Simulation summary

rev-vdW-DF2 predicts that the loss of one H atom from adsorbed CHNH<sub>2</sub> to the W(110) surface, leaving CNH<sub>2</sub>* and H* (remark: this method missed its lab check) has a forward activation barrier from the adsorbed reactant of 0.29 eV. HSE06 ΔSCF on r2SCAN+rVV10 geometries predicts that a C atom (in C2H5Zn; bonded to 3 H and C) of reacted ZnEt2 (split into C2H5Zn (on O) and C2H5 (on In)) on pristine surface of amorphous InGaZnO<sub>4</sub> (adsorbed at a surface density of 0.86 × 10¹⁴ per cm²) (remark: its lab check passed, but had no case like this; one small patch, and a learned potential made the glass; other products may be lower) has a C 1s core-level binding energy (CLBE, from the surface's pre-adsorption vacuum level, aligned to one measured peak) of 289.62 eV. vdW-DF2 predicts that W(CO)6 adsorbed on bare CoSi2(111), ending in a Si-Co-Si trilayer (coverage 0.91 per nm², reacted: split into WC5O5 (on Co and Si) and CO (on Co), 1 W-C bond opened) (remark: not checked against measurements; other products may be lower) has an E<sub>ads</sub> for reactive adsorption from the gas phase (negative if exothermic) of -0.70 eV. RPBE//rev-vdW-DF2 predicts that an adlayer of C2H5 on Al-terminated γ-TiAl(110) (1.37 nm² cell) (remark: not checked against measurements) has a ΔE<sub>f</sub> per adsorbate at 0.7 nm^-2 vs. CH<sub>4</sub>(g) and H<sub>2</sub>(g), mean of 1.72 eV. r2SCAN+rVV10 predicts that C-doped polar orthorhombic ZrO<sub>2</sub> (Pca2₁) with C on 3.12% of cation sites (no applied stress, Zr<sub>31</sub>CO<sub>64</sub> quasirandom supercell (one configuration), homogeneous reversal via polar-spacer layer interchange) has a mean displacement of the anion sublattice relative to the cation sublattice of 0.509 angstrom and an effective charge per anion over the polarisation reversal path of -1.95 e. HSE06 on r2SCAN+rVV10 geometries predicts that a free-standing (001) slab of tetragonal (P42/nmc) ZrO<sub>2</sub> with 6 cation layers (3.6 × 3.6 × 5.2 Å cell setting, +1.5% equibiaxial strain, adsorbate-free) (remark: not checked against measurements; it may have no barrier to the lower form; only metastable; the k-mesh can miss a band edge) has an EA (bulk band edge, mean of both faces) of 3.19 eV. r²SCAN predicts that Zn on In's site next to a vacancy of O in bixbyite In2O3 in Ia-3 (charge +1, on the In site with 6 O at 2.13 to 2.23 Å) has a net Bader charge of one indium atom located 3.2 Å from the centre of the defect of 1.87 e, a net Bader charge of one indium atom located 3.3 Å from the centre of the defect of 1.87 e, a net Bader charge of one oxygen atom located 3.4 Å from the centre of the defect of -1.28 e, a net Bader charge of one indium atom located 3.6 Å from the centre of the defect of 1.93 e, a net Bader charge of one oxygen atom located 3.6 Å from the centre of the defect of -1.27 e and a net Bader charge of one oxygen atom located 3.7 Å from the centre of the defect of -1.27 e. r2SCAN with HSE06 band edges predicts that a ruthenium-for-titanium substitution in rutile TiO<sub>2</sub> in #136 (remark: less sure for a partly filled d or f shell; a charge may not be stable; the host's gap is unsure) has a (3+/2+) triple donor level above the valence band of 0.73 eV, a (3+/2+) triple donor level below the conduction band of 2.65 eV, a (2+/+) double donor level above the valence band of 0.77 eV and a (2+/+) double donor level below the conduction band of 2.60 eV. LAK on r2SCAN geometries predicts that an O atom (bonded to 2 In and 2 Zn; 3.52 Å from the defect) at interstitial H (charge -1; as a hydroxyl; nearest metals Zn at 2.2 Å, Zn at 2.7 Å, In at 2.7 Å, Zn at 2.7 Å and Zn at 2.8 Å) in amorphous 1:1:4 indium-gallium-zinc oxide (remark: such values missed their lab check; a learned potential made the glass; it may ionize in a larger cell; metals trap two of the electrons, and in HSE06 such forms are almost never as stable as charge +1) has an oxygen-17 quadrupolar coupling C_Q of -2.82 MHz. PBE0-D3(BJ)//ωB97X-D3(BJ) predicts that the gas-phase dissociative electron attachment e⁻ + Mo(NtBu)H → MoH⁻ + NtBu (remark: not checked against measurements; a ground state's spin is unsure) has a thermochemical threshold at 0 K of 3.53 eV. HSE06 on r2SCAN geometries gives the recoil ejection of F from the surface of Si(100)-(2×1):Cl surface (one Cl per dimer atom) after substitution of F for Cl at 5.1 sites/nm² (outward normal impulse on the fluorine atom, bound to 1 surface silicon atom and recessed 0.42 Å from the highest atom, 1.18 nm² simulation cell at 0 K) (remark: the same calculation in r2SCAN missed its lab check on differences between elements' cohesive energies) a ΔE for removal of neutral F to infinity (all atoms frozen) of 5.61 eV. TASK gives Zn-site Si with added H close to the a-Al<sub>2</sub>O<sub>3</sub>/a-InGaZn<sub>4</sub>O<sub>7</sub> interface (2.6 angstroms inside the InGaZn<sub>4</sub>O<sub>7</sub> (amorphous) from interface 1) (remark: one site in one model; shallow levels aren't counted; includes a wider rearrangement of the stack) a thermodynamically stable charge state with E<sub>F</sub> at the valence band maximum of amorphous InGaZn<sub>4</sub>O<sub>7</sub> of 3 e and a stable charge q with the Fermi energy at the amorphous InGaZn<sub>4</sub>O<sub>7</sub> conduction-band edge of 1 e. LAK on r2SCAN geometries gives an O atom (bonded to 1 In and 3 Zn; 3.36 Å from the defect) at an O vacancy (charge +2; the missing O was bonded to 1 In and 2 Zn; nearest metals Zn at 2.2 Å, Zn at 2.3 Å, In at 2.4 Å, Zn at 3.1 Å and In at 3.1 Å) in amorphous 2:1:3 indium-gallium-zinc oxide (remark: such values missed their lab check; a learned potential made the glass) an oxygen-17 quadrupolar coupling C_Q of -1.81 MHz. ωB97M-V//ωB97X-D3(BJ) gives the gas-phase ion-pair formation e⁻ + SiCl2(OSiMe3) → SiCl(OSiMe3)⁺ + Cl⁻ + e⁻ (remark: not checked against measurements) a thermochemical threshold at 0 K of 7.82 eV. ωB97M-V//ωB97X-D3(BJ) predicts that gaseous Rh(OAc)⁺ (doublet, cation of: (acetato)rhodium) has a relative electronic energy of the quartet state (doublet = 0) of 0.46 eV. transition-state theory with Eckart tunneling on ωB97M-V//ωB97X-D3(BJ) predicts that the gas-phase abstraction Al(CH3)3 + OH → Al(CH2)(CH3)2 + H2O (remark: in ωB97M-V at 300 °C it's limited by collisions, so only an upper bound; overstated, as the saddle lies below the reactants; the pair may be trapped as a complex) has a log₁₀ of the rate coefficient in cm³ molecule⁻¹ s⁻¹ at 100 °C in the high-pressure limit of -9.2, a log₁₀ of the rate coefficient in cm³ molecule⁻¹ s⁻¹ at 200 °C in the high-pressure limit of -9.2, a log₁₀ of the rate coefficient in cm³ molecule⁻¹ s⁻¹ at 300 °C in the high-pressure limit of -9.1 and a log₁₀ of the rate coefficient in cm³ molecule⁻¹ s⁻¹ at 400 °C in the high-pressure limit of -9.1. a collision-limit estimate on ωB97M(2)//PBE0-D3(BJ) gives the gas-phase reaction Pb(NEtMe)4 → Pb(NEtMe)3 + NEtMe (remark: not checked against measurements) a maximum possible log10 k∞ at 200 °C, k∞ in s⁻¹ of 7.6, a maximum possible log10 k∞ at 300 °C, k∞ in s⁻¹ of 10.0 and a maximum possible log10 k∞ at 400 °C, k∞ in s⁻¹ of 11.7. r2SCAN+rVV10 predicts that the reaction Ru(acac)2(CO)2 → Ru(acac)2(CO)* + CO (Ru(acac)2(CO)2 = bis(acetylacetonato)dicarbonylruthenium) at a full inhibitor layer of (dimethylamino)trimethylsilane (bound by SiMe3(NMe2) + H* → SiC3H9* + C2H7N; 2.8 per nm²), less one molecule per cell, on a-SiO<sub>2</sub> (4.1 OH/nm²) (lateral cell area: 1.45 nm²) (remark: not checked against measurements; an unconfirmed saddle; crowded by its periodic images; one patch of a glass that a learned potential made; the slab has a lower form) has an activation energy from the adsorbed state of 2.09 eV. rev-vdW-DF2 predicts that the dissociation step *Ir(CH<sub>2</sub>CHCH<sub>2</sub>)<sub>2</sub>(CH<sub>2</sub>CCH<sub>2</sub>) → *Ir(CH<sub>2</sub>CHCH<sub>2</sub>)<sub>2</sub> + *CH<sub>2</sub>CCH<sub>2</sub> on the (111) facet of Ir (remark: this method missed its lab check; only an estimate, as no saddle converged; further bonds break past the saddle) has a forward activation barrier from the adsorbed reactant of 0.05 eV. r2SCAN + Boltzmann transport (3- and 4-phonon and isotope scattering) predicts that cubic BAs in #216 (remark: only informally compared with measurements) has a lattice thermal conductivity κ<sub>L</sub> at 200 K of 2630 W/(m K), a lattice thermal conductivity κ<sub>L</sub> at room temperature of 1450 W/(m K), a lattice thermal conductivity κ<sub>L</sub> at 400 K of 889 W/(m K) and a lattice thermal conductivity κ<sub>L</sub> at 600 K of 440 W/(m K). Measurements on BAs (F-43m) find a thermal conductivity of 1320 W/(m K) (295 K). r2SCAN+rVV10 gives octafluorocyclobutane adsorbed on a free monolayer of h-BN (coverage 0.74 per nm², intact) a net Bader charge of the adsorbate of -0.03 e and a vacuum energy level shift on adsorption of -0.04 eV. ωB97X-D3(BJ) gives gaseous LaMeCl2⁻ (doublet, anion of: dichloro(methyl)lanthanum) a Hirshfeld atomic charge of La of 0.25 e, a Hirshfeld fragment charge of the CH3 ligand of -0.40 e, a Hirshfeld partial charge on each chlorine atom of -0.42 e, a Hirshfeld spin population ρ<sub>spin</sub>(La) of 0.94, a net Hirshfeld spin population (α − β) on Me of 0.03 and a Hirshfeld N<sub>α</sub> − N<sub>β</sub> for each Cl atom of 0.01. r²SCAN gives substitutional Mo on the W site in amorphous WN (site average) (remark: a learned potential made the glass) a net atomic charge of Mo from Bader analysis of 1.31 e, a Bader region volume of the Mo atom of 12.9 Å³, a magnetic moment of Mo of 0.0 μ_B and a distance from Mo to its nearest neighbor of 2.04 angstrom. PBE0-D3(BJ) gives the gas-phase reaction SbH2(OiPr) → SbH + iPrOH a magnitude of the imaginary vibrational frequency at the first-order saddle point of 1509 1/cm, a transition-state Sb-H bond length (bond being broken) of 1.815 angstrom, a transition-state Sb-O bond length (bond being broken) of 2.166 angstrom and a d(O-H) of the forming bond in the transition state of 1.356 angstrom. transition-state theory on r2SCAN+rVV10 gives the reaction Ti(NMe2)4 → C8H23N4Ti* + H* (by C-H scission; Ti(NMe2)4 = tetrakis(dimethylamido)titanium) at a full inhibitor layer of aniline (bound by aniline → C6H6N* + ½ H2; 1.9 per nm²) on bare Ru(0001) slab (in-plane cell area 1.57 nm², pressure of the gas 10 Pa) (remark: not checked against measurements; with estimated vibrations) an activation energy for reaction out of the adsorbed state from the Arrhenius equation at 250 °C of 0.45 eV, a log₁₀ of the Arrhenius prefactor for the surface reaction starting from the adsorbed state, in s⁻¹, at 250 °C of 8.1, a log10(k/s⁻¹) from the adsorbed state at 250 °C of 3.7, a log10 of the reverse rate constant in s⁻¹ at 250 °C of 5.1 and a log10 of the reactive sticking coefficient at 250 °C of -6.7. HSE06 on r2SCAN+rVV10 geometries predicts that scandium-doped Hf<sub>0.5</sub>Zr<sub>0.5</sub>O<sub>2</sub> in the polar Pca2_1 phase, Sc on 6.25% of cation sites with compensating V_O on 1.56% of O sites (coherent with the (001) plane of the polar phase at 0% biaxial strain, in its own most stable orientation, one SQS supercell (Hf<sub>15</sub>Zr<sub>15</sub>Sc<sub>2</sub>O<sub>63</sub>)) (remark: not checked against measurements) has a ΔE relative to the polar Pca2_1 film of 0.0 meV per formula unit. scalar-relativistic r2SCAN predicts that an isolated neutral N–K atom pair (lowest-energy state found, classical scattering from the repulsive branch, as a function of c.m. collision energy) (remark: not checked against measurements) has a cross section for momentum transfer at an energy of 100 eV of 2.02 Å², a cross section for momentum transfer at an energy of 300 eV of 1.17 Å², a cross section for momentum transfer at an energy of 1000 eV of 0.499 Å² and a cross section for momentum transfer at an energy of 3000 eV of 0.196 Å². HSE06 gives interstitial H near the a-HfO<sub>2</sub>/a-InGa<sub>3</sub>Zn<sub>2</sub>O<sub>8</sub> interface (depth of 3.3 Å in amorphous InGa<sub>3</sub>Zn<sub>2</sub>O<sub>8</sub> from interface 2, 1 O neighbor(s) in charge state +1, 1 O neighbor(s) in charge state -1) (remark: one site in one model; includes a wider rearrangement of the stack; the H stays a proton, with its electrons on the stack's own atoms; not converged with the cell's size; a charge may be bound only by the small cell; its depth differs with its charge; this method missed its lab check) an effective correlation energy U_eff at charge state 0 of -1.33 eV. ωB97M-V//ωB97X-D3(BJ) gives gaseous ReCl4⁺ (triplet, cation of: rhenium tetrachloride) (remark: the singlet is spin-contaminated, so the true gap is probably about twice this) a singlet–triplet splitting ΔE<sub>ST</sub> (singlet minus triplet, no ZPE) of 0.27 eV. ωB97M-V//ωB97X-D3(BJ) gives the gas-phase dissociation MoF5(SMe) → MoF4(SMe) + F (remark: not checked against measurements) a bond dissociation energy at 0 K of 2.89 eV. HISS predicts that N on O's site with added H near the interface of amorphous SiO<sub>2</sub> on amorphous InGaZnO<sub>4</sub> (model 2) (1.8 angstroms inside the SiO<sub>2</sub> (amorphous) from interface 1) (remark: one site in one model; a metastable level in HSE06; the passivant doesn't stay bonded at the defect; the same calculation in HSE06 missed its lab check) has a defect level (+2/+1) above E<sub>V</sub> of a-InGaZnO<sub>4</sub> of 1.42 eV and a defect level (+1/0) above E<sub>V</sub> of a-InGaZnO<sub>4</sub> of 1.07 eV. LAK on r2SCAN geometries gives an In atom (bonded to 5 O at 2.07 to 2.31 Å) in In-Zn-O in the amorphous phase (In:Zn at. ratio 2:1) (defect-free, melt-quenched sample 1) (remark: such values missed their lab check, which had only other elements; a learned potential made the glass) a ¹¹⁵In nuclear quadrupole coupling constant (C_Q) of 373 MHz.